Calculations on Ti2CS (P6_3/mmc, hexagonal) with LDA yield an incompressibility of 209 GPa. As measured, it has a bulk modulus of 191 GPa (powder, synchrotron X-ray diffraction in a diamond anvil cell to 47 GPa).
With revTPSS, we obtain for γ-Ge3N4 (Fd-3m) an incompressibility of 234 GPa. In experiments on it, the bulk modulus is 296 GPa (γ).
Calculations on CaCu5-type LaNi5 (P6/mmm) with BLYP yield an incompressibility of 119 GPa. As measured, it has a bulk modulus of 126.8 GPa (single crystal).
With PET-OMat, Reuss's bound at 300 K, on a structure that the potential relaxed and DFT didn't, we obtain for MnAl2O4 spinel an incompressibility of 168 GPa. As measured, MnAl2O4 (Fd-3m) has a bulk modulus of 200 GPa (single crystal, Brillouin scattering).
Calculations on zinc-blende CdSe (F-43m) with revPBE yield an incompressibility of 40 GPa. Experimentally, CdSe (P63mc) has a bulk modulus of 55 GPa.
Calculations on antifluorite Be2B with r2SCAN0 yield an incompressibility of 151 GPa. Experimentally, it has a bulk modulus of 152 GPa (ceramic, contains BeO and BeB2 impurities, some porosity).
With r2SCAN0, we obtain for rock-salt YbSe (Fm-3m, cubic) an incompressibility of 53 GPa. As measured, YbSe (Fm-3m) has a bulk modulus of 61 GPa.
With HSE06+D3, we obtain for GdAlO3 perovskite (Pnma, orthorhombic) an incompressibility of 214 GPa. Experiment gives it a bulk modulus of 191 GPa (orthorhombic perovskite, single crystal, single-crystal XRD).